Li12La3As7 (P1)
functional: r2SCAN
calculated band gap: 1.01 eV

ZnSn2Sb2 (Imma), (013) surface
functional: r2SCAN+rVV10
surface energy: 0.68 J/m2

GeSeS (P21/c)
functional: r2SCAN+rVV10
heat of formation: -0.34 eV atom⁻¹

NiPt (P63/mmc)
functional: r2SCAN
heat of formation: -0.03 eV atom⁻¹
measured: NiPt (P4/mmm): formation enthalpy -19 kJ/mol, or -0.096 eV/atom (298 K, calorimetry)

MnZr3N5 (Cm)
functional: r2SCAN
calculated band gap: 0.00 eV

YScO3 (R3c)
functional: AFQMC on cohesion (with the RPA's size correction)
AFQMC atomization energy per atom: 7.17 eV atom⁻¹
relative correlation contribution to the cohesive energy: 29 %

Ba3B2 (Cmcm)
functional: r2SCAN
remark: the magnetic order is undecided
net spin moment: 0.03 μB/atom

Y2V2Ge2C (I4/mmm)
functional: PBEsol
net spin moment: 0.00 μB/atom